Computed values

SevenNet-l3i5 (machine-learned potential) run on GeBi2Te4 (I-4m2) finished: volume = 34.2 Å³ per atom; vs lab value: GeBi2Te4 (R-3m): volume = 29.61 Å³/atom (diffraction)
mBJ run on CuGaW2O8 (P2), +2.25% shear strain between [001] and [010] finished: calculated band gap = 0.61 eV
PBEsol run on ordered Cd0.2Zn0.8S (R3m) finished: calculated band gap = 1.54 eV; vs lab value: Cd0.2Zn0.8S (alloy, F-43m): band gap = 3.25 eV (film, 190 nm, optical absorption)
r2SCAN run on ZrMoN2 (P-3m1) finished: density of states within about 0.2 eV of the Fermi level = 0.304 states/eV per atom, mean Fermi velocity = 3.635 10⁵ m/s